## CuGe<sub>2</sub>As<sub>3</sub> (Cc), on the lattice of CuSn2As3
DFT (PBEsol) results
density of states within about 0.4 eV of the Fermi level: 0.182 states/eV per atom

## NbWS4 (P2/m)
BEEF-vdW results
density of states within about 0.4 eV of the Fermi level: 0.480 states/eV per atom
highest zone-centre vibration of the computed cell: 398.5 cm⁻¹

## Ag4O3 (I41/amd)
HSE06 hybrid DFT results
density of states within about 0.4 eV of the Fermi level: 0.313 states/eV per atom

## ScRh5 (Cmmm)
r2SCAN meta-GGA results
density of states within about 0.4 eV of the Fermi level: 1.107 states/eV per atom
highest zone-centre vibration of the computed cell: 252.9 cm⁻¹

## TiRh<sub>2</sub>Al<sub>3</sub> (P4/mmm)
optB88-vdW results
density of states within about 0.4 eV of the Fermi level: 0.481 states/eV per atom

## ScHfNi<sub>2</sub> (Cmmm)
DFT-LDA results
density of states within about 0.4 eV of the Fermi level: 0.854 states/eV per atom

## Nb<sub>6</sub>PtAu (Pm-3)
DFT-LDA results
density of states within about 0.4 eV of the Fermi level: 1.064 states/eV per atom
energy of mixing from Nb3Pt and Nb3Au in the Pm-3n structure: -4.282 meV/atom

## LaSi<sub>3</sub>Ge<sub>2</sub> (Imm2)
r2SCAN meta-GGA results
density of states within about 0.4 eV of the Fermi level: 0.415 states/eV per atom
highest zone-centre vibration of the computed cell: 329.6 cm⁻¹
energy of mixing from LaGe5 and LaSi5 in the Immm structure: 33.50 meV/atom

## Ga<sub>6</sub>N<sub>2</sub>P<sub>2</sub>SbAs (P1)
r2SCAN meta-GGA results
density of states within about 0.4 eV of the Fermi level: 0.042 states/eV per atom

## MgAl<sub>2</sub>B<sub>6</sub> (R-3m)
r2SCAN meta-GGA results
density of states within about 0.4 eV of the Fermi level: 0.090 states/eV per atom
shear modulus (Hill average): 139.8 GPa
Young's modulus (Hill average): 336.6 GPa
highest zone-centre vibration of the computed cell: 966.8 cm⁻¹
energy of mixing from AlB2 and MgB2 in the P6/mmm structure: -41.84 meV/atom
Poisson's ratio (Hill average): 0.203

## Sc2MnAgC (P4/mmm)
r2SCAN meta-GGA results
density of states within about 0.4 eV of the Fermi level: 0.474 states/eV per atom
largest spin moment on one atom: 3.079 μB

## TiVTa2O8 (Imm2)
BEEF-vdW results
density of states within about 0.4 eV of the Fermi level: 0.387 states/eV per atom
spin polarisation near the Fermi level: 86.80 %
largest spin moment on one atom: 2.104 μB

## spinel MgV<sub>2</sub>O<sub>4</sub>, +1% biaxial strain in the (001) plane
r2SCAN meta-GGA results
remark: not the ground state
density of states within about 0.4 eV of the Fermi level: 0.472 states/eV per atom
spin polarisation near the Fermi level: 99.68 %
largest spin moment on one atom: 1.646 μB
energy relative to the unstrained cell: 0.035 meV/atom
mean in-plane stress, positive in tension: -0.174 GPa
experiment: MgV2O4 (Fd-3m): ordered moment = 0.47 μB (for V, the component along c, at a low temperature, by neutron diffraction, on a single crystal)

## AuAg4Sb (P2/m)
HSE03 results
density of states within about 0.4 eV of the Fermi level: 0.249 states/eV per atom

## Heusler TiRu2Al (Fm-3m)
DFT-LDA results
density of states within about 0.4 eV of the Fermi level: 0.821 states/eV per atom

## NbV2Al (I4/mmm)
HSE06 hybrid DFT results
density of states within about 0.4 eV of the Fermi level: 0.514 states/eV per atom
highest zone-centre vibration of the computed cell: 359.6 cm⁻¹
energy of mixing from V3Al and Nb3Al in the P4/mmm structure: 50.58 meV/atom

## NbMo<sub>3</sub>Se<sub>2</sub>Te<sub>6</sub> (P3m1)
rVV10 results
density of states within about 0.4 eV of the Fermi level: 0.342 states/eV per atom
spin polarisation near the Fermi level: -3.85 %
shear modulus (Hill average): 24.88 GPa
Young's modulus (Hill average): 62.08 GPa
elastic constant C11: 116.7 GPa
elastic constant C12: 32.64 GPa

## Sn<sub>5</sub>GeSiC (Pm)
DFT (PBEsol) results
density of states within about 0.4 eV of the Fermi level: 0.285 states/eV per atom

## AlB2-type ScB2 (P6/mmm)
HSE06 hybrid DFT results
density of states within about 0.4 eV of the Fermi level: 0.214 states/eV per atom

## SnPb<sub>3</sub> (Pm-3m)
WC results
density of states within about 0.4 eV of the Fermi level: 0.485 states/eV per atom

## SbAs5P6 (P31m)
HSE06+D3(BJ) results
remark: doubtful: it relaxed to a cell whose proportions differ from the given one's by over 8%
density of states within about 0.4 eV of the Fermi level: 0.131 states/eV per atom
energy of mixing from AsP and SbP in the P-3m1 structure: 5.937 meV/atom

## Ta<sub>4</sub>Mo<sub>3</sub>Pt (Pmmm)
HSE06 hybrid DFT results
density of states within about 0.4 eV of the Fermi level: 0.442 states/eV per atom
highest zone-centre vibration of the computed cell: 261.2 cm⁻¹

## Sc2MnFeAu8 (I4/mmm)
DFT (PBEsol) results
density of states within about 0.4 eV of the Fermi level: 0.533 states/eV per atom
spin polarisation near the Fermi level: -30.86 %
shear modulus (Hill average): 39.23 GPa
Young's modulus (Hill average): 108.1 GPa
highest zone-centre vibration of the computed cell: 255.9 cm⁻¹
largest spin moment on one atom: 3.951 μB

## CaMgSn (P4/nmm)
DFT (PBEsol) results
density of states within about 0.4 eV of the Fermi level: 0.240 states/eV per atom

## TaWMo2S8 (P3m1)
SCAN+rVV10 results
density of states within about 0.4 eV of the Fermi level: 0.178 states/eV per atom

## Ti<sub>3</sub>Co<sub>2</sub>Ag (P4/mmm)
DFT-LDA results
density of states within about 0.4 eV of the Fermi level: 1.391 states/eV per atom
largest spin moment on one atom: 0.000 μB

## Zr<sub>2</sub>TaRu<sub>6</sub>Al<sub>3</sub> (Cmmm), on the lattice of Zr2TaRu6In3
HSE06 hybrid DFT results
density of states within about 0.4 eV of the Fermi level: 0.304 states/eV per atom

## HfNbSi<sub>2</sub>O<sub>7</sub> (C2)
PBEsol+SOC results
density of states within about 0.4 eV of the Fermi level: 0.320 states/eV per atom

## Pd<sub>2</sub>InGa (Cmmm)
DFT (PBEsol) results
density of states within about 0.4 eV of the Fermi level: 0.367 states/eV per atom
highest zone-centre vibration of the computed cell: 193.2 cm⁻¹

## Ni<sub>4</sub>MnCu<sub>3</sub> (Fmm2)
AM05 results
density of states within about 0.4 eV of the Fermi level: 1.090 states/eV per atom
spin polarisation near the Fermi level: -22.08 %
largest spin moment on one atom: 3.281 μB

## V<sub>2</sub>MnOs<sub>2</sub> (I4mm)
r2SCAN meta-GGA results
density of states within about 0.4 eV of the Fermi level: 0.807 states/eV per atom
highest zone-centre vibration of the computed cell: 343.9 cm⁻¹
energy of mixing from V2Mn3 and V2Os3 in the I4/mmm structure: -55.90 meV/atom

## CrFe2ScN (P4/mmm), on the lattice of MoFe2ScN
DFT (PBEsol) results
density of states within about 0.4 eV of the Fermi level: 1.003 states/eV per atom
spin polarisation near the Fermi level: -8.37 %
highest zone-centre vibration of the computed cell: 492.6 cm⁻¹
largest spin moment on one atom: 1.307 μB